Computed values

At the PBE level, PtTe4W (P2/m) (remark: doubtful: it includes the strain energy of another functional's geometry) shows a formation energy of -0.04 eV/atom.
At the PBE level, La2TiRuO6 (P4/mmm) shows a formation energy of -2.65 eV/atom.
At the PBE level, AlGaO3 (R32) (remark: doubtful: it includes the strain energy of another functional's geometry) shows a formation energy of -2.35 eV/atom.
At the optB86b-vdW level, NiSiTi (P-62m) (remark: doubtful: it includes the strain energy of another functional's geometry) shows a formation energy of -0.69 eV/atom.
According to LDA, Heusler Co2FeGe has a formation energy of -0.17 eV/atom. Measurements on Co2FeGe (Fm-3m) find a formation enthalpy of -46 kJ/mol (give or take 0.022, at 298 K, by direct synthesis calorimetry).
At the rVV10 level, Ga2NP (P-3m1) shows a formation energy of 0.35 eV/atom.
At the PBEsol level, Al2BaO6Zr (P2_1/m) shows a formation energy of -2.94 eV/atom.
At the PBEsol level, CdHgSe4Zn2 (P3m1) (P3m1 configuration, 10% heteroatomic pairs) shows a formation energy of -0.49 eV/atom.
According to SevenNet-0 (machine-learned potential), SiSn (Pmma) has a formation energy of 0.39 eV/atom.
At the PBEsol level, Pt2Bi3As (P21) shows a formation energy of -0.26 eV/atom.
According to PET-OMAD-S (machine-learned potential), BiGeS4Sb (I-4m2) has a formation energy of -0.23 eV/atom.
According to PBE, O3Y2 (P4_2/nnm) (remark: doubtful: it includes the strain energy of another functional's geometry) has a formation energy of -3.13 eV/atom. Experimentally, O3Y2 (cubic, Ia-3) has a formation enthalpy of -455.4 kcal/mol (298 K).
According to PBEsol, CrNbO4 (Cmmm) has a formation energy of -2.43 eV/atom.
According to PBE, Ca2LaO6Ta (I4/m) (remark: doubtful: it includes the strain energy of another functional's geometry) has a formation energy of -2.96 eV/atom.
According to PBE, AgCuSn2 (P-3m1) has a formation energy of 0.00 eV/atom.
At the r²SCAN level, Cd2STe (P3m1) (P3m1 order with 12% unlike pairs) shows a formation energy of -0.63 eV/atom.